Computed values

At the DFT (r2SCAN) level, NaTlGeF6 (P312) shows a convex hull distance ΔE_hull of 25 meV atom⁻¹, a crystal binding energy relative to isolated atoms of 4.04 eV per atom, a crystal density of 4.45 g/cm3 and a SOC-corrected formation energy of -2.649 eV per atom.
According to DFT (r2SCAN), Al3CuLa (I4mm, No. 107) has a shear modulus of elasticity of 57.7 GPa, an E-modulus of 141 GPa, a Poisson's coefficient ν of 0.23, a crystal density of 4.80 g/cm3, a bulk modulus (K) of 85.9 GPa and a universal anisotropy index (5G_V/G_R + K_V/K_R − 6) of 0.38.
At the r2SCAN shifted to the HSE06 gap level, CdK2O2 (Pbcn, No. 60) shows a refractive index along the a axis at 589 nm of 1.83, an index of refraction for b-polarized light (589 nm) of 1.87 and a refractive index n_c at 589 nm of 1.96.
According to r2SCAN+U, NiRhTeO6 (P42nm) has a magnitude of the spin contribution to the nickel magnetic moment in the presence of SOC of 1.71 μ_B, a magnitude of the spin contribution to the rhodium magnetic moment in the presence of SOC of 0.51 μ_B and a total m_s (with SOC) of 2.99 μB per formula unit.
At the DFT (r2SCAN) level, Mg3Ag2Ga4Al2 (P-3m1) shows a maximum ρλ over the transport axes of 34.1 ×10⁻¹⁶ Ω m².
At the DFT (r2SCAN) level, Co8FeY3 (R-3m, No. 166) shows an Y 4d partial density of states at the Fermi level per eV per Y atom of 0.46, a Fe 3d partial density of states at the Fermi level per eV per Fe atom of 0.36 and a Co 3d partial density of states at the Fermi level per eV per Co atom of 1.08.
According to DFT (r2SCAN), AlVMn2 (P4/mmm, No. 123) has a local magnetic moment on Mn of 3.30 μ_B, a local magnetic moment on V of -1.98 μ_B and a local magnetic moment on Al of -0.12 μ_B. In the lab, AlVMn2 (Fm-3m) shows an ordered moment of 0.9 μB (for V, by neutron diffraction). In the lab, AlVMn2 (L21, Fm-3m) shows an ordered moment of 1.5 μB (for Mn, 298 K, neutron powder diffraction).
At the DFT (r2SCAN) level, ZnPt2Mg3 (Pnma, No. 62) shows an average Bader charge of Mg of 1.57 e, an average Bader charge of Pt of -2.38 e and an average Bader charge of Zn of 0.05 e.
At the r2SCAN+U+rVV10 level, RhCu2Br6 (C2/m, No. 12) shows a d_NN(Cu–Br) of 2.49 Å and a d_NN(Rh–Br) of 2.49 Å.
According to r2SCAN+U, AlFe2Ba3O9 (P-3m1, No. 164) has an unscreened Drude ħω_p of 2.05 eV, a lowest of the three principal unscreened plasma energies of 1.87 eV, a solar-weighted absorptance of an optically thick sample of 68 %, a light transmittance τ_v of a 10 nm layer of 69 %, a width of the photon-energy range with hyperbolic dispersion of 0.00 eV and a mean imaginary dielectric constant ε₂ due to interband transitions at wavelengths of 800 to 2500 nm of 9.0.
According to r2SCAN+rVV10, ZrNp2Rb3S6 (C2/m, No. 12) has a zirconium electric field gradient (V_zz) of 1.67 ×10²¹ V/m², a η of the EFG at Zr of 0.52, a magnitude of C_Q(Zr) of 7.09 MHz and a highest nuclear quadrupole resonance frequency of zirconium of 2.03 MHz.
According to DFT (r2SCAN), AuPd9Hf2 (P4/mmm, No. 123) has a shear modulus of elasticity of 71.4 GPa, an E-modulus of 190 GPa, a Poisson's coefficient ν of 0.33, a crystal density of 13.3 g/cm3, a bulk modulus (K) of 182 GPa and a universal anisotropy index (5G_V/G_R + K_V/K_R − 6) of 0.58.
At the DFT (r2SCAN) level, EuB2H8 (Pbcn, No. 60) shows a C11 of 30.7 GPa, a C12 of 17.4 GPa, a C13 of 11.5 GPa, a C22 of 40.1 GPa, a C23 of 16.3 GPa and a C33 of 42.4 GPa.
According to r2SCAN+rVV10, C24H18CuN2O8 (P-1) has an E_f of -0.29 eV per atom.
According to r2SCAN+U shifted to the HSE06 gap, double perovskite MnNiY2O6 has a direct absorption onset at α = 1 μm⁻¹ of 3.37 eV, a theoretical blueshift of the absorption onset from the bandgap of 0.31 eV, a direct absorption onset at α = 10 μm⁻¹ of 3.43 eV, a linear absorption coefficient (direct transitions, 589 nm) of 0.00 per μm and a η_max of an ideal 0.5 μm thick solar cell (direct transitions only) of 1.7 %.
At the DFT (r2SCAN) level, Ni8Si2P (Immm, No. 71) shows a silicon electric field gradient (V_zz) of -0.33 ×10²¹ V/m², a η of the EFG at Si of 0.33, a phosphorus electric field gradient (V_zz) of 2.12 ×10²¹ V/m² and a η of the EFG at P of 0.20.